Simulation summary

Mn$_{3}$Pt$_{5}$ (space group P2/m), +1% biaxial strain in the (001) plane, other dimensions held / r²SCAN / net magnetic moment 0.00 μB/atom
La2Sn2O7 (space group Fd-3m), +2.25% shear strain between [001] and [110] / PBE0 / theoretical band gap 5.19 eV; vs experiment: unstrained La2Sn2O7 (pyrochlore, Fd-3m): band gap 4.5 eV
CrRuIr$_{2}$ (space group P4/mmm) / SCAN (remark: doubtful) / density of states within about 0.2 eV of the Fermi level 0.722 states/eV per atom / mean Fermi velocity 5.497 10⁵ m/s / spin polarisation near the Fermi level 15.41 % / largest spin moment on one atom 2.155 μB
La4Ag3Au (space group P4/mmm), at 4 GPa / MACE-MPA-0 (machine-learned potential) / volume 26.1 Å³/atom
ordered RbSr$_{0.5}$Ca$_{0.5}$As$_{0.5}$P$_{0.5}$ (space group Pm), -1.5% uniaxial strain along [100] / PBE0 / theoretical band gap 2.45 eV
Ga$_{4}$NP$_{2}$As (space group P3m1), P3m1 order with 20% unlike pairs / GGA-PBEsol / volume 18.5 Å³/atom
Ba$_{2}$GaSnAs (space group P2$_{1}$/m) / GAM / volume 39.0 Å³/atom
B5P2AsSb2 (space group R3m) / r²SCAN (remark: doubtful: the gap is so narrow that the bands may be inverted) / hole mass (harmonic mean over directions) 0.347 m_e
V$_{2}$GaC MAX phase / r²SCAN / lattice constant a 2.917 Å / lattice constant c 12.79 Å / density 6.471 g/cm³ / mean distance to the nearest neighbour 2.180 Å; vs experiment: a = 2.93, c = 12.84 Å (MAX phase), density 6.39 g/cm³ (theoretical density from lattice parameters)
Sc$_{4}$FeZn$_{3}$ (space group P4/mmm) / PET-OMat-S (machine-learned potential) / bulk modulus 76 GPa
CsReCl$_{6}$ (space group R$\bar{3}$m) / LDA / density of states within about 0.2 eV of the Fermi level 0.659 states/eV per atom / spin polarisation near the Fermi level 95.10 % / largest spin moment on one atom 1.441 μB
SbNbO$_{4}$ (space group Cmc2$_{1}$) / PET-OMAD-S (machine-learned potential) / volume 13.8 Å³/atom; vs experiment: SbNbO4 (Pna21): volume 13.47 Å³/atom (diffraction)